Calculated properties

Q: What does HSE06 hybrid DFT give for Zn2InAsN4 in Pmn2_1?
A: The calculated energy gap is 2.28 eV.

Task: estimate the HSE06 hybrid DFT result for Zn2SbN3 in Imm2.
Answer: calculated energy gap 0.95 eV
Experimentally, Zn2SbN3 (alloy, P63mc) has a band gap of 1.55 eV (film, 4.25 K, near-band-edge photoluminescence).

Q: What does r2SCAN+U give for CoFe3In3HfO12 in P6_3mc?
A: The calculated energy gap is 2.17 eV.

Q: What does r2SCAN meta-GGA give for MgReN3 in Fmmm?
A: The calculated energy gap is 0.76 eV.

Q: What does r2SCAN+U give for NaLaMn2O6 in Pmma?
A: The calculated energy gap is 1.25 eV.

Task: estimate the r2SCAN meta-GGA result for BaLa5Ga3 in P-1.
Answer: calculated energy gap 0.00 eV

Q: What does r2SCANh give for hexagonal BaZrSe3?
A: The calculated energy gap is 0.24 eV.

Task: estimate the DFT (PBEsol) result for La4NiTi2N7 in P4_2/mmc.
Answer: calculated energy gap 0.00 eV